* ordered Si0.5Ge0.5 (space group R-3m): GFN1-xTB (tight binding) volume per atom 23.0 Å³ per atom
* L12 scandium trialuminide: revPBE volume per atom 17.6 Å³ per atom
* ordered CdS0.5Te0.5 (space group P-4m2): PET-MAD-S 1.6 (machine-learned potential) volume per atom 30.0 Å³ per atom
* rocksalt indium monotelluride, P = 1.5 GPa: DFT-PBEsol volume per atom 28.4 Å³ per atom [experiment: InTe (Fm-3m) at ambient pressure: volume 29.22 Å³/atom (diffraction)]
* B2 RhAl (space group Pm-3m), -1% uniaxial strain along [111]: DFT-PBEsol volume per atom 13.1 Å³ per atom
* Li2PdO2 (space group Immm), -2.25% uniaxial strain parallel to [010]: DFT-PBEsol volume per atom 10.1 Å³ per atom [experiment: unstrained Li2PdO2 (Immm): volume 10.41 Å³/atom (diffraction)]
* Sc2GaN3 (space group Immm): MACE-MPA-0 (machine-learned potential) volume per atom 10.9 Å³ per atom
* BeZnS2 (space group P3m1), +3% biaxial strain in the (0001) plane: DFT-PBE volume per atom 18.1 Å³ per atom
* NaCl-type lanthanum monosulfide: DFT-PBEsol volume per atom 24.4 Å³ per atom [experiment: volume 25.08 Å³/atom (diffraction)]
* zincblende boron phosphide, -1% uniaxial strain parallel to [110]: PBEsol+D3(BJ) volume per atom 11.3 Å³ per atom [experiment: unstrained BP (F-43m): volume 11.68 Å³/atom (diffraction)]
* VTaCP (space group P-6m2): SevenNet-0 (machine-learned potential) volume per atom 15.7 Å³ per atom
* delafossite cuprous aluminate (space group R-3m), (0001) plane strained biaxially by -2%: rigid-ion Morse (force field) volume per atom 9.5 Å³ per atom [experiment: unstrained CuAlO2 (R-3m): volume 10.04 Å³/atom (diffraction)]
* ordered Mg0.5Zn0.5O (space group R-3m), (11-20) plane strained biaxially by +0.75%: rigid-ion Morse (force field) volume per atom 9.4 Å³ per atom
* W2NbCN2 (space group P3m1): PET-OMat-S (machine-learned potential) volume per atom 10.7 Å³ per atom
* Sc2C (space group P-3m1): DFT-PBEsol volume per atom 17.5 Å³ per atom
* BaMg2P2 (space group P-3m1): DFT-PBEsol volume per atom 24.5 Å³ per atom
* wurtzite aluminum nitride (space group P63mc): DFT (LDA) volume per atom 10.2 Å³ per atom [experiment: volume 10.43 Å³/atom (diffraction)]
* nickel disilicide (space group Fm-3m), P = 5 GPa: GFN1-xTB (tight binding) volume per atom 14.3 Å³ per atom [experiment: NiSi2 (Fm-3m) at ambient pressure: volume 13.17 Å³/atom (diffraction)]
* L12 AuCu3 (space group Pm-3m): vdW-DF2 volume per atom 15.0 Å³ per atom [experiment: volume 13.08 Å³/atom (diffraction)]
* rutile tin dioxide: DFT-PBE volume per atom 12.7 Å³ per atom [experiment: volume 11.92 Å³/atom (diffraction)]
* V (space group Im-3m), -1% biaxial strain in the (001) plane: MEAM (force field) volume per atom 13.8 Å³ per atom [experiment: unstrained V (Im-3m): volume 13.94 Å³/atom (diffraction)]
* In2AlN3 (space group I-4m2): PET-OMAD-S (machine-learned potential) volume per atom 13.7 Å³ per atom
* sodium oxide (space group Fm-3m), P = 7.5 GPa: DFT-PBEsol volume per atom 12.5 Å³ per atom [experiment: Na2O (Fm-3m) at ambient pressure: volume 14.25 Å³/atom (diffraction)]
* BaCu2S2 (space group I4/mmm): DFT-PBEsol volume per atom 18.5 Å³ per atom [experiment: BaCu2S2 (Pnma): volume 19.51 Å³/atom (diffraction)]
* Al3AsSb2 (space group I-4m2): PET-OMat-S (machine-learned potential) volume per atom 27.9 Å³ per atom
* δ-Al3Ni2, P = 6 GPa: DFT-r2SCAN volume per atom 13.0 Å³ per atom
* molybdenum (space group Im-3m): MEAM (force field) volume per atom 15.6 Å³ per atom [experiment: volume 15.59 Å³/atom (diffraction)]
* diamond-cubic germanium (space group Fd-3m): DFT-PBEsol volume per atom 22.8 Å³ per atom [experiment: volume 22.63 Å³/atom (diffraction)]
* L10 AuCu, (001) plane strained biaxially by +0.5%: PBEsol+D3(BJ) volume per atom 13.7 Å³ per atom [experiment: unstrained AuCu (P4/mmm): volume 14.39 Å³/atom (diffraction)]
* carbon (space group R-3m): DFT (LDA) volume per atom 9.0 Å³ per atom [experiment: C (Fd-3m): volume 5.67 Å³/atom (303 K, diffraction)]
* In2AlAs2Sb (space group I-4m2): DFT-PBEsol volume per atom 28.2 Å³ per atom
* ε-tantalum nitride (space group P-62m): DFT-PBEsol volume per atom 11.2 Å³ per atom [experiment: volume 11.34 Å³/atom (diffraction)]